Computed values

K2AlO2F (P-3m1) / HSE / calculated smallest valence-to-conduction band gap at the same k-point: 6.245 eV / VRH shear modulus G: 51.06 GPa / Hill Young's modulus E_H: 130.5 GPa / elastic stiffness coefficient c11: 160.1 GPa / elastic stiffness coefficient c12: 82.29 GPa / elastic stiffness coefficient c13: 41.56 GPa
AuLiF6 (R-3) / PBE0 / calculated smallest valence-to-conduction band gap at the same k-point: 4.998 eV
PdCs2Se2 (No. 71) / HSE / calculated smallest valence-to-conduction band gap at the same k-point: 2.375 eV
Pb6CdSe7 (I4/mmm), +1% biaxial strain in the (110) plane, other dimensions held / AM05 / calculated smallest valence-to-conduction band gap at the same k-point: 0.656 eV
CdSr2O3 (No. 164) / LAK / calculated smallest valence-to-conduction band gap at the same k-point: 2.943 eV
Li3NaS2 (No. 115) / HSE / calculated smallest valence-to-conduction band gap at the same k-point: 4.485 eV
LiAsF6 (Fm-3m) / HSE / calculated smallest valence-to-conduction band gap at the same k-point: 8.055 eV
Ba4Ge3O10 (I4/mmm), -0.75% uniaxial strain along [110] / r²SCAN / calculated smallest valence-to-conduction band gap at the same k-point: 1.314 eV
half-Heusler IrTiSb, under uniaxial strain of +1.2% in the [110] direction / mBJ / calculated smallest valence-to-conduction band gap at the same k-point: 1.800 eV [measured: unstrained IrTiSb (F-43m): smallest direct gap = 2.4 eV (powder, diffuse reflectance)]
Zr2N2O (No. 139) / HSE / calculated smallest valence-to-conduction band gap at the same k-point: 3.066 eV / VRH shear modulus G: 43.16 GPa / Hill Young's modulus E_H: 118.9 GPa / elastic stiffness coefficient c11: 199.6 GPa / elastic stiffness coefficient c12: 134.6 GPa / elastic stiffness coefficient c13: 128.6 GPa
Zn3Mg2S3Se2 (No. 160) / HISS+SOC / calculated smallest valence-to-conduction band gap at the same k-point: 3.272 eV
Li3PSe4 (lithium tetraselenophosphate) (No. 31), at 6 GPa / GW (G₀W₀@HSE06) / calculated smallest valence-to-conduction band gap at the same k-point: 3.638 eV